Computed values

When HfMn3Fe3Ge6 (space group P2) (+1% uniaxial strain along [100]) is calculated with DFT-PBEsol, the density of states within about 0.4 eV of the Fermi level is 0.699 states/eV per atom, the spin polarisation near the Fermi level is -26.16 %, the largest spin moment on one atom is 1.872 μB, the energy relative to the unstrained cell is 1.115 meV/atom and the uniaxial stress, positive in tension is 2.672 GPa.
When As4P3Cl3 (space group Pc) (+1.5% biaxial strain in the (001) plane) is calculated with PBE+D3, the hole mass (harmonic mean over directions) is 1.402 m_e.
We ran EAM (force field) on Co2AgCu (space group R3m) (-1% biaxial strain in the (0001) plane) and found that its energy relative to the unstrained cell is 2.036 meV/atom and its mean in-plane stress, positive in tension is -2.548 GPa.
We ran PBE+D3 on Mg2SeTe3Zn2 (space group Pm) (+1% biaxial strain in the (001) plane) and found that its hole mass (harmonic mean over directions) is 0.271 m_e.
When lead zirconate titanate 50/50 (Pb2ZrTiO6) (space group P4mm) (+1% uniaxial strain along [110], other dimensions held) is calculated with DFT-PBE, the energy relative to the unstrained cell is 0.810 meV/atom and the uniaxial stress, positive in tension is 1.996 GPa.
When BiCa6Cl6P (space group P4/mmm) is calculated with DFT-PBEsol, the hole mass (harmonic mean over directions) is 0.347 m_e.
When a sheet of InBr is calculated with DFT-PBE, the computed band gap is 2.41 eV.
When Ca3SnTi2O9 (space group Cmmm) (on the lattice of Pb3SnTi2O9) is calculated with PBE+U, the computed band gap is 2.94 eV.
We ran revPBE on CdS4SbSc (space group I-4) (remark: doubtful: it includes the strain energy of another functional's geometry) and found that its formation energy is -0.69 eV/atom.
We ran HSE06@PBE on ordered WS0.5Se1.5 (space group P3m1) and found that its computed smallest direct gap is 1.761 eV.
We ran RPBE on CSnZr2 MAX phase (space group P63/mmc) (+1.5% biaxial strain in the (0001) plane, other dimensions held) and found that its density of states within about 0.2 eV of the Fermi level is 0.394 states/eV per atom.
When AuInO6Zr2 (space group Pmm2) is calculated with DFT-PBEsol, the hole mass (harmonic mean over directions) is 2.230 m_e.
We ran DFT-PBE on Mg4PdZn (space group C2/m) (-1% uniaxial strain along [010]) and found that its density of states within about 0.2 eV of the Fermi level is 0.285 states/eV per atom.
When ordered RbI0.5Br0.5 (space group P4/mmm) is calculated with DFT-PBE, the density is 3.816 g/cm³, the mean distance to the nearest neighbour is 3.736 Å, the lattice constant a is 4.347 Å, the lattice constant c is 8.699 Å and the mean distance from the Rb site to its 14 nearest neighbours is 4.016 Å.
When GeNi4O8V (space group Imm2) is calculated with PBE+U, the magnetic moment is 0.07 μB/atom.
When PdAg2Cu3Sn2 (space group Pm) (-2.4% uniaxial strain along [100]) is calculated with PET-MAD-S 1.6 (machine-learned potential), the energy relative to the unstrained cell is 2.135 meV/atom and the uniaxial stress, positive in tension is -1.792 GPa.
We ran rVV10 on TiW2VSi4 (space group Pmm2) (remark: doubtful: it includes the strain energy of another functional's geometry) and found that its formation energy is -0.11 eV/atom.
When gray selenium (Se) (-1.6% biaxial strain in the (0001) plane) is calculated with optB88-vdW (remark: without LO-TO splitting), the highest zone-center phonon is 194 cm-1. Experiment gives unstrained Se (trigonal selenium, P3121) a highest zone-centre phonon of 237 cm⁻¹ (single crystal, A1, Raman).
When ordered In0.5Ga0.5Sb (space group P3m1) is calculated with DFT-r2SCAN, the density is 5.545 g/cm³, the mean distance to the nearest neighbour is 2.710 Å, the lattice constant a is 4.472 Å, the lattice constant c is 7.401 Å and the mean distance from the Ga site to its 4 nearest neighbours is 2.704 Å.
We ran DFT (LDA) on CGeSiSn (space group Cm) (+1.5% biaxial strain in the (001) plane, other dimensions held) and found that its density of states within about 0.2 eV of the Fermi level is 0.275 states/eV per atom.
When Al2N5Sc2Y (space group R-3m) is calculated with WC, the hole mass (harmonic mean over directions) is 0.442 m_e.
We ran PBE+D3(BJ) on 2H-tungsten(IV) selenide and found that its volume is 19.9 Å³/atom. As measured, it has a volume of 20.26 Å³/atom (diffraction).
When cubic SrF2 (space group Fm-3m) is calculated with DFT-PBEsol, the hole mass (harmonic mean over directions) is 2.101 m_e.
We ran DFT (LDA) on Ba2Fe3LaO9 (space group P-3m1) (+2% uniaxial strain along [11-20]) and found that its density of states within about 0.4 eV of the Fermi level is 0.342 states/eV per atom, its spin polarisation near the Fermi level is -48.36 %, its largest spin moment on one atom is 2.592 μB, its energy relative to the unstrained cell is 3.636 meV/atom and its uniaxial stress, positive in tension is 5.333 GPa.